Computed values

Task: estimate the PBEsol result for CdCl2-type cobaltous chloride (R-3m).
Answer: Co spin moment 2.38 μ_B
As measured, it has an ordered moment of 3.1 μB (rhombohedral, for Co, neutron diffraction).

Task: estimate the AM05 result for cochromite (cobalt(II) chromite).
Answer: Co spin moment 2.15 μ_B and Cr spin moment 2.23 μ_B

Task: estimate the HSE06 result for pyrite cobalt disulphide.
Answer: Co spin moment 1.04 μ_B
When it is measured, the ordered moment is 0.9 μB (pyrite type, for Co, neutron diffraction and NMR).

Task: estimate the PBEsol result for alpha-CoI2 (P-3m1).
Answer: Co spin moment 0.89 μ_B

Q: What does vdW-DF-cx give for Heusler AlTiCo2 (Fm-3m)?
A: The Co spin moment is 0.58 μ_B.
Experiment gives it an ordered moment of 0.35 μB (for Co).

Task: estimate the PBE+D3 result for CoLuC2 (Amm2).
Answer: Co spin moment 0.00 μ_B

Q: What does optB88-vdW give for alpha-cobalt metal (P63/mmc)?
A: The Co spin moment is 1.65 μ_B.
In the lab, Co (P63/mmc) shows an ordered moment of 1.71 μB (powder, for Co).

Task: estimate the optB88-vdW result for CdI2-type cobaltous bromide.
Answer: Co spin moment 2.44 μ_B
As measured, it has an ordered moment of 2.8 μB (for Co, neutron diffraction).

Q: What does vdW-DF2 give for Sr2Co2O5 (Ima2)?
A: The Co spin moment is 2.44 μ_B and the O spin moment is 0.34 μ_B.
Experimentally, it has an ordered moment of 3.12 μB (for Co, give or take 0.13, the larger of two, on the octahedral site, at 10 K, by neutron diffraction, on a powder).

Task: estimate the HSE06 result for B2 cobalt monoaluminide (Pm-3m).
Answer: Co spin moment 1.36 μ_B

Q: What does r2SCAN with its own U and V give for inverse spinel cobalt gallate (Imma) (on the r2SCAN+U structure)?
A: The Co spin moment is 2.64 μ_B.

Q: What does PBE give for Heusler GaTiCo2?
A: The Co spin moment is 0.62 μ_B.

Task: estimate the LAK result for Al5Co2 (P63/mmc).
Answer: Co spin moment 0.00 μ_B

Task: estimate the vdW-DF3-opt2 result for orthorhombic dicobalt silicide.
Answer: Co spin moment 0.32 μ_B

Task: estimate the RPBE result for Co3YB2 (P6/mmm).
Answer: Co spin moment 0.00 μ_B

Q: What does revTPSS give for Heusler GaFeCo2?
A: The Co spin moment is 1.21 μ_B and the Fe spin moment is 2.77 μ_B.

Q: What does r²SCAN give for Co3LuB2 (P6/mmm)?
A: The Co spin moment is 0.58 μ_B.

Task: estimate the r2SCAN+D4 result for CoPS3 (C2/m).
Answer: Co spin moment 2.44 μ_B
As measured, it has an ordered moment of 3.36 μB (monoclinic layered, single crystal, for Co, 4 K, single-crystal neutron diffraction).

Task: estimate the PBE+D3 result for perovskite potassium trifluorocobaltate(II).
Answer: Co spin moment 2.48 μ_B
In experiments on it, the ordered moment is 3.3 μB (perovskite, for Co).

Q: What does rVV10 give for Heusler SnTiCo2 (Fm-3m)?
A: The Co spin moment is 1.06 μ_B and the Ti spin moment is 0.02 μ_B.
As measured, it has an ordered moment of 1.03 μB (for Co, Moment per Co).

Task: estimate the revPBE result for Co2FeSi (Fm-3m).
Answer: Co spin moment 1.40 μ_B and Fe spin moment 2.85 μ_B
Measurements on it find an ordered moment of 1.2 μB (L2_1 full Heusler, for Co, 300 K, XMCD at L2) and an ordered moment of 2.6 μB (L2_1 full Heusler, for Fe, 300 K, XMCD at L2).

Task: estimate the B3LYP result for CoF2 (P42/mnm).
Answer: Co spin moment 2.64 μ_B
When it is measured, the ordered moment is 2.57 μB (rutile, powder, for Co, neutron diffraction).

Task: estimate the vdW-DF3-opt2 result for ilmenite cobalt titanium trioxide.
Answer: Co spin moment 2.40 μ_B
In experiments on it, the ordered moment is 3.08 μB (for Co, at 1.5 K, by neutron diffraction, on a powder).

Task: estimate the PBEsol result for Nb2Co4O9 (P-3c1).
Answer: Co spin moment 2.26 μ_B
In experiments on it, the ordered moment is 2.82 μB (for Co, at 5 K, by neutron diffraction, on a single crystal).